Simulation summary

At the PBEsol level, Ir1 Sb1 Sc1 (P-62m) shows a volume per atom of 19 Å^3/atom. Measurements on CdS (F-43m) find a volume of 24.81 Å³/atom (diffraction). According to r2SCAN, cadmium sulfide (P6$_{3}$/mmc) has a volume per atom of 21 Å^3/atom. At the GFN1-xTB (tight binding) level, C4 Nb1 Ti3 (R-3m) (under biaxial strain of -1% in the (0001) plane) shows a volume per atom of 9 Å^3/atom. In experiments on unstrained Ba1 Fe2 P2 (I4/mmm), the volume is 18.35 Å³/atom (diffraction). At the PET-OMat-S (machine-learned potential) level, Ba1 Fe2 P2 (I4/mmm) (under biaxial strain of -1% in the (100) plane) shows a volume per atom of 18 Å^3/atom. In the lab, unstrained Li2CdSiO4 (Pnma) shows a volume of 11.11 Å³/atom (diffraction). At the MACE-MPA-0 (machine-learned potential) level, Li2CdSiO4 (C2221) (+0.5% uniaxial strain along [001]) shows a volume per atom of 12 Å^3/atom. According to PET-OMAD-S (machine-learned potential), Ge1 Si1 Ta1 (I4mm) (under biaxial strain of -0.75% in the (001) plane) has a volume per atom of 15 Å^3/atom. At the PET-OMat-S (machine-learned potential) level, Ba2 Hf1 O6 Zr1 (Fm-3m) (under biaxial strain of -0.5% in the (001) plane) shows a volume per atom of 15 Å^3/atom. According to MACE-MPA-0 (machine-learned potential), Fe1 Te2 Zn1 (R3m) (remark: not the ground state) has a volume per atom of 29 Å^3/atom. Measurements on HfO2 (P21/c) find a volume of 11.53 Å³/atom (diffraction). According to r2SCAN, o-hafnium oxide (Pca2$_{1}$) has a volume per atom of 11 Å^3/atom. According to WC, Li1 Na1 O4 Sc2 (C2/m) has a volume per atom of 11 Å^3/atom. At the MACE-MPA-0 (machine-learned potential) level, Mo1 N2 Ta1 (Pmm2) shows a volume per atom of 10 Å^3/atom. At the PBE+D3 level, Ag1 Ga1 O4 Zn2 (P2/m) (external pressure of 2 GPa) shows a volume per atom of 11 Å^3/atom. According to PET-OMat-S (machine-learned potential), Ga1 N5 Sc4 (I4/m) has a volume per atom of 11 Å^3/atom. At the PBE level, Ge2 Ru1 Si2 Zr1 (C2) (-1% [010] uniaxial strain) shows a volume per atom of 16 Å^3/atom. According to GFN1-xTB (tight binding), NbMo3S8 (Pmm2) (+4.5% uniaxial strain along [001]) (remark: doubtful: it relaxed to a cell whose proportions differ from the given one's by over 8%) has a volume per atom of 18 Å^3/atom. When SiC (R3m) at ambient pressure is measured, the volume is 10.33 Å³/atom (diffraction). At the vdW-DF2 level, SiC (P63/mmc) (at 8 GPa) shows a volume per atom of 14 Å^3/atom.